First-principles data

Compound & Symmetry & Case & Theory & Remark & Result & measured \\
\hline
V2GeO4F2 & Pnma & -1% biaxial strain in the (100) plane & r2SCAN meta-GGA & - & volume per atom 11.2 A^3/atom & unstrained V2GeO4F2 (Pnma): volume 11.33 Å³/atom (diffraction) \\
La3NbO7 & Cmcm & under biaxial strain of -2.4% in the (001) plane & r2SCAN meta-GGA & - & energy difference ΔE with respect to the unstrained lattice 14.92 meV per atom; average in-plane stress (σxx + σyy)/2 (tensile > 0) -6.588 GPa & - \\
GaAlAs2 & P2/m & - & HSE06@PBE & - & calculated band gap Eg 0.58 eV & - \\
Sb2STe2 & - & sheet, +0.75% biaxial strain in its plane & DFT-LDA & doubtful & ionization potential 5.08 eV & - \\
Ba2TiSnO6 & P4/mmm & - & r2SCAN meta-GGA & - & formation energy per atom -2.97 eV atom⁻¹ & - \\
Fe8Co7Ni & P4/mmm & - & GGA-PBEsol & - & net magnetic moment μ 2.23 μ_B/atom & - \\
In2GaAlAs4 & Pmm2 & +1.2% shear strain between [100] and [001] & DFT-LDA & - & energy difference ΔE with respect to the unstrained lattice 0.499 meV per atom; shear stress σs 0.535 GPa & - \\
CsPbBr2Cl & P4/mmm & under biaxial strain of +1.6% in the (100) plane & GW (G0W0 from LDA) & - & calculated smallest direct gap 2.835 eV & unstrained CsPbBr2Cl (alloy, Pnma): band gap 2.59 eV \\
CHf2O6 & C2 & - & revPBE & doubtful & direction-averaged hole mass mh (harmonic mean) 3.810 m_0 & - \\
Co4AlSiO8 & F-43m & - & GGA-PBE & - & a-axis lattice constant 8.215 angstrom; ρ 5.017 g/cm³; mean NN distance 1.811 angstrom; minimum distance from O to its nearest neighbors 1.676 angstrom; d_max from O to its first coordination shell 1.778 angstrom & - \\
CaPd2Ge2 & I4/mmm & at 8 GPa & SevenNet-0 (machine-learned potential) & - & volume per atom 17.8 A^3/atom & - \\
wurtzite gallium phosphide & P6_3mc & - & HSE06@PBE & - & calculated smallest direct gap 2.139 eV & GaP (P63mc): band gap 2.19 eV (nanostructure, film, 10 K, photoluminescence excitation) \\
GeSi2O6 & C222 & under biaxial strain of +1.2% in the (100) plane & HSE06@PBE & - & calculated smallest direct gap 6.604 eV & - \\
marcasite-type osmium diphosphide & - & uniaxial strain ∥ [010]: +1.6% & r2SCAN meta-GGA & doubtful & one-third of the trace of the high-frequency dielectric tensor 16.16; directionally averaged long-wavelength refractive index 4.020 & - \\
CrSBr & Pmmn & - & GGA-PBE & - & calculated band gap Eg 0.34 eV & band gap 1.54 eV (FeOCl-type layered, scanning tunnelling spectroscopy) \\
TaW3Mo2 & Cm & - & r2SCAN meta-GGA & - & a-axis lattice constant 9.541 angstrom; lattice constant b 4.513 angstrom; lattice constant c 5.507 angstrom; ρ 15.83 g/cm³; mean NN distance 2.744 angstrom; β (conventional cell) 125.1 degrees & - \\